In experiments on CeO2 (Fm-3m), the electronic permittivity is 5.31 (fluorite). When ceria (cerium dioxide) is calculated with DFT-PBEsol, the electronic contribution to the dielectric constant is 7.77. As measured, Mg2Si (Fm-3m) has an electronic permittivity of 13.3 (300 K, quoted from Madelung's handbook). We ran BLYP on antifluorite magnesium silicide and found that its electronic contribution to the dielectric constant is 15.3. Measurements on CaF2 (Fm-3m) find an electronic permittivity of 2.06 (fluorite, at optical frequencies). When α-calcium fluoride (r2SCAN-optimized structure) is calculated with hybrid DFT (HSE06) (remark: on the structure from r²SCAN), the electronic contribution to the dielectric constant is 2.11. When SnSe (Pnma) is measured, the electronic permittivity is 18 (single crystal, along b, 295 K, far-infrared reflectance). When α-tin monoselenide in Pnma (lattice parameters and atomic positions from r2SCAN+rVV10) is calculated with r2SCAN+rVV10 with independent particles and HSE06's gap, the electronic contribution to the dielectric constant is 14.8. Experiment gives PbTe (Fm-3m) an electronic permittivity of 32.8. We ran hybrid DFT (HSE06) on rock-salt lead telluride in Fm-3m (lattice parameters and atomic positions from r2SCAN+rVV10) (remark: on the structure from r²SCAN+rVV10) and found that its electronic contribution to the dielectric constant is 22.1. In experiments on BaSnO3 (Pm-3m), the electronic permittivity is 3.3 (single crystal, 298 K, flux-grown). When cubic BaSnO3 in Pm-3m is calculated with hybrid DFT (HSE06), the electronic contribution to the dielectric constant is 4.10. We ran r2SCAN0 on corundum-type Mg4O9Ta2 and found that its electronic contribution to the dielectric constant is 3.34. In the lab, ZnSnAs2 (I-42d) shows an electronic permittivity of 13 (in the basal plane). When chalcopyrite zinc tin arsenide (lattice parameters and atomic positions from r2SCAN+rVV10) is calculated with r2SCAN+rVV10 with independent particles and HSE06's gap, the electronic contribution to the dielectric constant is 12.4. We ran hybrid DFT (HSE06) on rhombohedral KIO3 in R3m and found that its electronic contribution to the dielectric constant is 3.03. We ran hybrid DFT (HSE06) on CdCl2-type nickel(II) iodide (r2SCAN-optimized structure) (remark: on the structure from r²SCAN) and found that its electronic contribution to the dielectric constant is 5.22. In experiments on AgGaS2 (I-42d), the electronic permittivity is 5.7 (optical reflectivity). When chalcopyrite silver thiogallate in I-42d (r2SCAN-optimized structure) is calculated with hybrid DFT (HSE06) (remark: on the structure from r²SCAN), the electronic contribution to the dielectric constant is 5.73. We ran hybrid DFT (HSE06) on strontium germanate in Pm-3m and found that its electronic contribution to the dielectric constant is 3.99.